Calculated properties

BiBr6InK2 (space group R3, No. 146) / PBEsol / atomic volume 38 A^3/atom
NiSn (space group Pmmn, No. 59) / PBEsol / atomic volume 16 A^3/atom [experimental value: NiSn (P63/mmc): volume 18.18 Å³/atom (diffraction)]
GeN2OSi (space group P1, No. 1) / PET-OMat-S (machine-learned potential) / atomic volume 13 A^3/atom
Cu3In3Pd2 (space group P-62m, No. 189) / SOGGA11 / atomic volume 18 A^3/atom